First-principles data

rigid-ion Morse (force field) run on BaSrSnTiO6 [Pmmm] finished: Voigt–Reuss–Hill shear modulus = 90.89 GPa, E_VRH = 229.2 GPa
PET-OMat-S (machine-learned potential) run on indium vanadium carbide (InVC2) [No. 160] finished: Voigt–Reuss–Hill shear modulus = 40.89 GPa, E_VRH = 111.3 GPa, elastic modulus C11 = 213.0 GPa, elastic modulus C12 = 118.8 GPa, elastic modulus C13 = 82.85 GPa, elastic modulus C33 = 205.7 GPa
Stillinger-Weber (force field) run on Cd3HgSTe3 [No. 25] finished: Voigt–Reuss–Hill shear modulus = 20.58 GPa, E_VRH = 53.96 GPa
SevenNet-l3i5 (machine-learned potential) run on lanthanum lutetium aluminum oxide (LaLuAl2O6) [No. 225] finished: Voigt–Reuss–Hill shear modulus = 118.7 GPa, E_VRH = 297.1 GPa, elastic modulus C11 = 324.3 GPa, elastic modulus C12 = 137.3 GPa, elastic modulus C44 = 139.2 GPa, VRH Poisson's ratio = 0.252
PET-OMat-S (machine-learned potential) run on wurtzite GaSb [P63mc] finished: Voigt–Reuss–Hill shear modulus = 27.25 GPa, E_VRH = 67.64 GPa, elastic modulus C11 = 82.68 GPa, elastic modulus C12 = 28.59 GPa, elastic modulus C13 = 18.97 GPa, elastic modulus C33 = 93.33 GPa [measured: GaSb (F-43m): shear modulus 34.2 GPa (isotropic average of measured elastic constants); GaSb (sphalerite, F-43m): Young's modulus 76 GPa]
SevenNet-l3i5 (machine-learned potential) run on ordered Al0.5Ga0.5Sb [No. 123] finished: Voigt–Reuss–Hill shear modulus = 20.60 GPa, E_VRH = 55.55 GPa, elastic modulus C11 = 85.66 GPa, elastic modulus C12 = 61.52 GPa, elastic modulus C13 = 34.51 GPa, elastic modulus C33 = 116.9 GPa
PET-OMat-S (machine-learned potential) run on Co-Pd-Ni compound CoPdNi2 [No. 160] finished: Voigt–Reuss–Hill shear modulus = 83.68 GPa, E_VRH = 217.9 GPa, elastic modulus C11 = 320.0 GPa, elastic modulus C12 = 132.4 GPa, elastic modulus C13 = 102.2 GPa, elastic modulus C33 = 335.8 GPa
PBEsol run on wurtzite indium arsenide [No. 186] (remark: doubtful) finished: Voigt–Reuss–Hill shear modulus = 24.21 GPa, E_VRH = 63.40 GPa, elastic modulus C11 = 90.05 GPa, elastic modulus C12 = 44.62 GPa, elastic modulus C13 = 30.53 GPa, elastic modulus C33 = 107.3 GPa [measured: InAs (F-43m): shear modulus 29.5 GPa (isotropic average of measured elastic constants), Young's modulus 76 GPa (polycrystal)]
PBEsol run on Ga6P2AsSb3 [No. 6] finished: Voigt–Reuss–Hill shear modulus = 35.66 GPa, E_VRH = 89.78 GPa, VRH Poisson's ratio = 0.259, Vickers hardness predicted by an empirical model = 5.385 GPa, polycrystalline longitudinal elastic wave velocity vl = 4.599 km/s, transverse acoustic velocity vT in polycrystalline form = 2.624 km/s
PBEsol run on LaSc2N3 [P-3m1] finished: Voigt–Reuss–Hill shear modulus = 109.0 GPa, E_VRH = 269.5 GPa, elastic modulus C11 = 289.8 GPa, elastic modulus C12 = 95.37 GPa, elastic modulus C13 = 99.41 GPa, elastic modulus C33 = 374.0 GPa
PET-OMat-S (machine-learned potential) run on nickel oxide [No. 131] finished: Voigt–Reuss–Hill shear modulus = 33.15 GPa, E_VRH = 92.23 GPa, elastic modulus C11 = 266.5 GPa, elastic modulus C12 = 54.79 GPa, elastic modulus C13 = 75.57 GPa, elastic modulus C33 = 339.9 GPa [measured: NiO (Fm-3m): shear modulus 90.77 GPa (single crystal, 298 K), Young's modulus 220 GPa (298 K, fully dense)]
MACE-MPA-0 (machine-learned potential) run on Co-Ag-Ru compound CoAgRu2 [No. 191] finished: Voigt–Reuss–Hill shear modulus = 47.69 GPa, E_VRH = 127.6 GPa, elastic modulus C11 = 222.7 GPa, elastic modulus C12 = 110.0 GPa, elastic modulus C13 = 78.41 GPa, elastic modulus C33 = 206.1 GPa
PET-OMat-S (machine-learned potential) run on Au-Cu-In-Sn compound AuCuIn2Sn6 [No. 5] finished: Voigt–Reuss–Hill shear modulus = 13.29 GPa, E_VRH = 36.48 GPa, VRH Poisson's ratio = 0.372, polycrystalline longitudinal elastic wave velocity vl = 2.877 km/s, transverse acoustic velocity vT in polycrystalline form = 1.298 km/s, Debye temperature from elastic constants = 148.4 K
SevenNet-l3i5 (machine-learned potential) run on titanium tantalum aluminum carbide (Ti3Ta3Al2C4) [No. 156] finished: Voigt–Reuss–Hill shear modulus = 86.87 GPa, E_VRH = 225.2 GPa, elastic modulus C11 = 319.1 GPa, elastic modulus C12 = 131.8 GPa, elastic modulus C13 = 119.2 GPa, elastic modulus C33 = 281.8 GPa
MACE-MPA-0 (machine-learned potential) run on Sc2NbSbO8 [Cm] finished: Voigt–Reuss–Hill shear modulus = 53.30 GPa, E_VRH = 142.6 GPa, VRH Poisson's ratio = 0.338, polycrystalline longitudinal elastic wave velocity vl = 7.163 km/s, transverse acoustic velocity vT in polycrystalline form = 3.548 km/s, Debye temperature from elastic constants = 490.3 K
SevenNet-l3i5 (machine-learned potential) run on Co-Cu compound CoCu3 [No. 47] finished: Voigt–Reuss–Hill shear modulus = 57.30 GPa, E_VRH = 156.3 GPa, VRH Poisson's ratio = 0.364, polycrystalline longitudinal elastic wave velocity vl = 5.472 km/s, transverse acoustic velocity vT in polycrystalline form = 2.533 km/s, Debye temperature from elastic constants = 375.2 K